{"formula": "Nb6FeCo6Zn16", "sg": "#225", "xc": "PBE", "net magnetic moment [μB per atom]": 0.12}
{"formula": "Pd3Fe", "sg": "#221", "case": "fixed Ni3Fe cell", "xc": "PBEsol", "net magnetic moment [μB per atom]": 0.96, "measured": "unstrained Pd3Fe (Cu3Au type, Pm-3m): saturation moment per atom 1.1 μB (atomically ordered, low temperature)"}
{"formula": "Ni12Al4C", "sg": "#123", "xc": "PBE", "net magnetic moment [μB per atom]": 0.04}
{"formula": "MnRhSb6", "sg": "#12", "xc": "LDA", "net magnetic moment [μB per atom]": 0.25}
{"formula": "Mn2NH", "sg": "#166", "xc": "PBEsol", "net magnetic moment [μB per atom]": 0.89}
{"formula": "MnPd2", "sg": "Pnma", "xc": "r2SCAN", "net magnetic moment [μB per atom]": 0.00}
{"formula": "Fe6PtCo", "sg": "#123", "case": "(110) plane strained biaxially by -3%", "xc": "MS2", "net magnetic moment [μB per atom]": 2.32}
{"formula": "RbCuMnN2", "sg": "#115", "case": "under an applied pressure of 6 GPa", "xc": "PBE", "net magnetic moment [μB per atom]": 0.59}
{"formula": "Cs3Mn8O17", "sg": "#12", "xc": "PBE+U", "net magnetic moment [μB per atom]": 0.89}
{"formula": "BaFePO5", "sg": "#5", "xc": "r2SCAN", "net magnetic moment [μB per atom]": 0.21}
{"formula": "CuCo", "sg": "P-6m2", "case": "on the lattice of RhCo", "xc": "PBEsol", "net magnetic moment [μB per atom]": 0.88}
{"formula": "NiMn", "sg": "P4/mmm", "case": "+1.5% uniaxial strain along [001], other dimensions held", "xc": "r2SCAN", "net magnetic moment [μB per atom]": 0.00}
{"formula": "CrS2", "case": "two-dimensional crystal", "xc": "PBE", "net magnetic moment [μB per atom]": 0.68}
{"formula": "Mo4FeCoB4", "sg": "#83", "case": "biaxially strained by +2% in the (110) plane, cell otherwise fixed", "xc": "revPBE", "net magnetic moment [μB per atom]": 0.20}
{"formula": "Cs2MoNaF6", "sg": "#225", "case": "biaxially strained by +2.4% in the (111) plane, cell otherwise fixed", "xc": "PBEsol", "net magnetic moment [μB per atom]": 0.30}
{"formula": "MnO", "sg": "#119", "case": "(001) plane strained biaxially by -1.5%", "xc": "LDA", "net magnetic moment [μB per atom]": 0.00}
{"formula": "Mn2Ru3Si3", "sg": "#55", "xc": "PBE", "net magnetic moment [μB per atom]": 0.58}
{"formula": "YbReMnSb2", "sg": "P3m1", "case": "+1.5% uniaxial strain along [0001]", "xc": "SCAN", "remark": "doubtful; 4f moments left out", "net magnetic moment [μB per atom]": 0.53}
{"formula": "Mg3Fe9O16", "sg": "C222", "xc": "PBE+U", "net magnetic moment [μB per atom]": 0.14}
{"formula": "SrFeCO2", "sg": "#123", "case": "uniaxially strained by -0.75% along [001]", "xc": "r²SCAN+rVV10", "net magnetic moment [μB per atom]": 0.37}
{"formula": "Fe3Ni3Si2", "sg": "#47", "case": "biaxially strained by +2% in the (100) plane, cell otherwise fixed", "xc": "PBEsol", "net magnetic moment [μB per atom]": 0.82}
{"formula": "FeCoPtNi", "sg": "#47", "case": "(010) plane strained biaxially by +2.4%", "xc": "LDA", "net magnetic moment [μB per atom]": 1.37, "measured": "unstrained Fe0.25Co0.25Ni0.25Pt0.25 (alloy, Fm-3m): saturation moment per atom 1.464 μB (magnetization isotherm at 50 K)"}
{"formula": "Mo2V2S7Te", "sg": "#156", "xc": "LDA", "net magnetic moment [μB per atom]": 0.06}
{"formula": "TiVO4", "sg": "#65", "case": "uniaxially strained by -1% along [001]", "xc": "PBE", "net magnetic moment [μB per atom]": 0.17}
{"formula": "MnNi3", "sg": "P4/mmm", "xc": "PBEsol", "net magnetic moment [μB per atom]": 0.00, "measured": "MnNi3 (Cu3Au type, Pm-3m): saturation moment per atom 1.1 μB (0 K, ordered state)"}
{"formula": "HfMnGa2", "sg": "#65", "case": "fixed TiMnGa2 cell", "xc": "PBE", "net magnetic moment [μB per atom]": 0.51}
{"formula": "Cr2OSI2", "sg": "#25", "case": "under an applied pressure of 2 GPa", "xc": "LDA", "net magnetic moment [μB per atom]": 1.00}
{"formula": "CrTaS4", "sg": "#65", "case": "[010] axis strained by +1.5%, remaining dimensions unchanged", "xc": "PBEsol", "net magnetic moment [μB per atom]": 0.45}
{"formula": "Mn2NbVO7", "sg": "Ima2", "xc": "r2SCAN", "net magnetic moment [μB per atom]": 0.00}
{"formula": "CuSnO3", "sg": "#148", "xc": "PBEsol", "remark": "not the ground state", "net magnetic moment [μB per atom]": 0.00}
{"formula": "BaCaRu2O6", "sg": "#121", "xc": "PBE", "net magnetic moment [μB per atom]": 0.39}
{"formula": "rhombohedral BiFeO3", "sg": "R3c", "case": "-1.2% biaxial strain in the (0001) plane", "xc": "PBEsol", "net magnetic moment [μB per atom]": 0.00, "measured": "BiFeO3 (perovskite): saturation moment per atom 0.01 μB (in a saturating field, 5 K, weak ferromagnetism of canted antiferromagnet, epitaxial film, SQUID magnetometry)"}